Simulation summary

## AlGaAsSb (No. 156), +3.6% [1-100] uniaxial strain
r2SCAN meta-GGA results
volume: 26.6 Å³ per atom

## InSb (P4/mmm)
DFT (PBE) results
volume: 29.7 Å³ per atom
observed: InSb (F-43m): volume 33.85 Å³/atom (diffraction)